CoGe(100) (Pnma), film 5.4 angstroms in thickness by HSE06 → computed band gap 0.00 eV [observed: bulk CoGe (P213): band gap 0 eV (metallic, no gap)]